Simulation summary

## Fe$_7$GaAl$_4$ (space group P$\bar{3}$m1, No. 164)
r2SCAN results
mean atomic volume: 12.6 A^3/atom

## Ge$_2$Sb$_2$Te$_2$Se$_3$ (space group P$\bar{3}$m1, No. 164)
vdW-DF3-opt2 results
mean atomic volume: 26.9 A^3/atom

## CuAu$_5$Se$_3$ (space group P4/nmm, No. 129)
r²SCAN+rVV10 results
mean atomic volume: 18.5 A^3/atom

## ZrMoO$_5$ (space group C222$_1$, No. 20)
r²SCAN+rVV10 results
mean atomic volume: 13.5 A^3/atom

## SrCo$_2$NbN$_3$ (space group Cmmm, No. 65)
r2SCAN results
mean atomic volume: 15.1 A^3/atom

## VOF$_2$ (space group Pmma, No. 51)
r²SCAN+U+rVV10 results
mean atomic volume: 13.1 A^3/atom

## LaMg$_3$N$_3$ (space group C2/m, No. 12)
r2SCAN results
mean atomic volume: 14.1 A^3/atom

## Bi (space group I$\bar{4}$3d, No. 220), treated as non-magnetic
r²SCAN+rVV10 results
mean atomic volume: 31.5 A^3/atom
measured: Bi (R-3m): volume = 35.39 Å³/atom (diffraction)